Li4NaNBr2 (11-20) (R-3m, No. 166), 5.7 Å film; HSE12s; computed minimum direct band gap 2.403 eV
MgCa2S3 (100) (Immm, No. 71), 11.6 Å film; r²SCAN+D3(BJ); computed minimum direct band gap 2.307 eV
Mg2SrI6 (C2/m, No. 12), two-dimensional crystal, 2 layers; DFT-LDA; computed minimum direct band gap 3.544 eV
corundum-type In2S3 (10-10), 7.6 Å film; sX-LDA; computed minimum direct band gap 2.093 eV; vs measured: bulk In2S3 (β, I41/amd): smallest direct gap 2.03 eV (300 K, optical)
Sn5S6 (C2/m, No. 12); r²SCAN+rVV10; computed minimum direct band gap 0.467 eV
YSiO (11-20) (R-3m, No. 166), 3.8 Å film; HSE; computed minimum direct band gap 0.836 eV
ordered In0.8Ga0.2As0.6Sb0.4 (010) (Cm, No. 8), 6.6 Å film; HSE; computed minimum direct band gap 1.162 eV
ordered In0.625Ga0.375Te0.25Se0.75 (Cm, No. 8); HSE06+D3; computed minimum direct band gap 1.313 eV
ordered In0.5Ga0.5Se0.5Te0.5 (P3m1, No. 156), two-dimensional crystal, 3 layers; HISS; computed minimum direct band gap 0.965 eV
ZrNbO4 (C2/m); r²SCAN+D3(BJ); computed minimum direct band gap 0.527 eV
YSI (Pmmn, No. 59); HISS; computed minimum direct band gap 4.079 eV
KRhTe2 (P-3m1), (10-10) surface, 17.7 Å film; HSE; computed minimum direct band gap 1.035 eV
tetragonal NbYO4; HSE12; computed minimum direct band gap 6.235 eV; vs measured: NbYO4 (monoclinic fergusonite, C2/c): band gap 4.55 eV (powder, UV-vis diffuse reflectance)
MgCN2 (010) (Pnma, No. 62), 6.5 Å film; HSE; computed minimum direct band gap 5.055 eV
SnPbSSe (010) (Cm, No. 8), 8.5 Å film; HISS; computed minimum direct band gap 1.836 eV
TiZnF6 (11-20) (R-3, No. 148), 13.3 Å film; HISS; computed minimum direct band gap 5.035 eV